Simulation summary

Formula; Symmetry; Case; Functional; Remark; Result; experiment
tetragonal CeCuOTe; P4/nmm, #129; -; DFT-r2SCAN; -; total magnetic moment per atom 0.25 Bohr magnetons per atom; -
Zr3Ag; Pm-3n; -; DFT-HSE06; -; electronic density of states near the Fermi level (within about 0.4 eV) 0.833 states/eV per atom; -
Y2Sc3GaN6; C2/m; neutral Sc vacancy (site 2 of 2), 36-atom cell, from the pure elements; MACE-MPA-0 (machine-learned potential); -; formation enthalpy 7.13 eV; -
tetragonal CsCu₄Se₃; P4/mmm, #123; neutral selenium vacancy (8-fold site), supercell of 32 atoms; TM; -; electronic density of states near the Fermi level (within about 0.4 eV) 0.595 states/eV per atom; -
D019 Ni₃In; -; substitutional rhodium impurity at the indium site, 1 out of 6; DFT-HSE06; -; "electronic density of states near the Fermi level (within about 0.4 eV) 0.354 states/eV per atom; highest spin moment of any atom 0.816 μ_B"; -
hexagonal UCuGa; P6₃/mmc, #194; -; DFT-HSE06; -; "electronic density of states near the Fermi level (within about 0.2 eV) 0.323 states/eV per atom; spin polarisation in the vicinity of the Fermi level 0.99 %; highest spin moment of any atom 2.381 μ_B"; -
Ta2Pd3; I4/mmm; V substituting for Ta, 1 in 10; PBEsol+DMFT; -; "max. long-lived d moment (PM state) 0.611 μ_B; instantaneous d-shell moment (maximum over sites) 2.041 μ_B"; -
rhombohedral LiLa₂FeO₆; R3̄, #148; substitutional silicon impurity at the lithium site, 1 out of 4; DFT-PBEsol; not the ground state; "total spin moment ms of the cell 14.97 μ_B; highest spin moment of any atom 2.957 μ_B"; -
monoclinic LaThPt₄Si₄; C2/m, #12; substitutional gallium impurity at the silicon site (site 2 of 2), 1 out of 12; DFT-HSE06; -; electronic density of states near the Fermi level (within about 0.4 eV) 0.369 states/eV per atom; -
tetragonal ordered PbS₀.₂Se₀.₈; I4/m, #87; (110) surface, thickness t = 13.6 Å; DFT-HSE06; -; ionization energy 5.01 eV; -
rhombohedral KLaS₂; R3̄m, #166; (112̄0) surface, thickness t = 8.5 Å; DFT-r2SCAN; -; computed band gap Eg 2.96 eV; KLaS2 (R-3m): optical gap 3.82 eV (at room temperature, from the photoluminescence excitation spectrum, on a lightly Eu-doped single crystal)
TaSn3Se8; P-3m1; neutral Se-on-Sn antisite (site 2 of 2), 36-atom cell; r2SCAN+D3(BJ); -; "average nearest-neighbor outward relaxation at the defect site -0.036 Å; largest displacement magnitude among host-lattice atoms 0.039 Å"; -
orthorhombic Cd₄SiGeSe₈; Amm2, #38; -; MACE-MPA-0+D3(BJ) (machine-learned potential); -; E_f -0.48 eV/atom; -
rhombohedral LaYP₂; R3̄m, #166; -; MACE-MPA-0 (machine-learned potential); -; E_f -1.61 eV/atom; -
monoclinic AgMnO₄; P2₁/c, #14; (010) surface, thickness t = 12.5 Å; r2SCAN+rVV10; -; electron affinity (EA) 5.68 eV; -
hexagonal Nb₄AlC₂P; P6̄m2, #187; -; r2SCAN+SOC; -; average volume per atom 14.2 Å^3/atom; -